formula; symmetry; system; method; remark; result; measured
CuGa7; Fm-3m; on the lattice of AgGa7; PET-OMat-S (machine-learned potential); without LO-TO splitting; top zone-centre optical mode 134 cm^-1; -
SnSe2; R-3m; at 1.5 GPa; vdW-DF3-opt1; -; volume 25.0 Å^3/atom; SnSe2 (P-3m1) at ambient pressure: volume = 25.64 Å³/atom (diffraction)
In2CoNiSb2; R3m; -; DFT (r2SCAN); without LO-TO splitting; top zone-centre optical mode 196 cm^-1; -
Li3YSb2; P-3m1; -; DFT (PBEsol); -; electronic density of states near the Fermi level (within about 0.2 eV) 0.068 states/eV per atom; -